Within r²SCAN, BaNbS3 in P6_3/mmc, hexagonal is found to have an E_form of -1.74 eV per atom.

rutile O2Ru was studied in PBE, where its E_form equals -1.02 eV per atom. Measurements on O2Ru (P42/mnm) find a formation enthalpy of -305.1 kJ/mol (298 K, Kubaschewski thermochemical tables).

Cu4Pd4Th3 in Immm, orthorhombic was studied in PBEsol, where its E_form equals -0.49 eV per atom.

Within r²SCAN+rVV10, ScVO4 in Cmcm is found to have an E_form of -3.16 eV per atom.

Within r²SCAN+rVV10, RbLi4Pb2Cl13 in P1 is found to have an E_form of -1.54 eV per atom.

Within r²SCAN+rVV10, Cl4Cs2Pd in P4/mmm, tetragonal is found to have an E_form of -1.69 eV per atom.

Pd8P in Pnma was studied in r²SCAN, where its E_form equals -0.24 eV per atom.

F2Hg in P-3m1, trigonal was studied in rev-vdW-DF2, where its E_form equals -1.39 eV per atom. Experimentally, F2Hg (Fm-3m) has a formation enthalpy of -418 kJ/mol (298 K).

Within r²SCAN+rVV10, C6K2Th in C2/c, monoclinic is found to have an E_form of 0.32 eV per atom.

Ni4SbSm in Cmmm, orthorhombic was studied in r²SCAN, where its E_form equals -0.39 eV per atom.

Co2CsSb2 in I4/mmm, tetragonal (no spin) was studied in r²SCAN+rVV10, where its E_form equals -0.09 eV per atom.

GaS3Sc in P-3m1, trigonal was studied in r²SCAN+rVV10, where its E_form equals -1.48 eV per atom.

Within r²SCAN, AuNiSb2 in P-3m1, trigonal is found to have an E_form of -0.14 eV per atom.

Within r²SCAN, InPt2Zr in Fm-3m, cubic is found to have an E_form of -0.91 eV per atom.

Within HSE06, AuCu4O10Sc5 in C2/m, monoclinic is found to have an E_form of -2.49 eV per atom.

B2N3Ni2Pu3 in I4/mmm, tetragonal was studied in r²SCAN, where its E_form equals -1.15 eV per atom.

HfIrSi in Pnma was studied in r²SCAN, where its E_form equals -1.16 eV per atom.

Within r²SCAN, La2Mg3Al in P4332 is found to have an E_form of -0.25 eV per atom.

Within r²SCAN, LaNiGe in P4/nmm is found to have an E_form of -0.71 eV per atom.

Zr2Te2IBr in Pmn21 was studied in r²SCAN+rVV10, where its E_form equals -1.15 eV per atom.

BaMg2Sb2 in Pnma, orthorhombic was studied in r²SCAN+rVV10, where its E_form equals -0.92 eV per atom.

Within r²SCAN, Ni4GeSi in P-6 is found to have an E_form of -0.40 eV per atom.

Al8Au4Sm in I4/mmm, tetragonal was studied in r²SCAN, where its E_form equals -0.37 eV per atom.

AlAuO2 in R-3m, rhombohedral was studied in r²SCAN, where its E_form equals -2.08 eV per atom.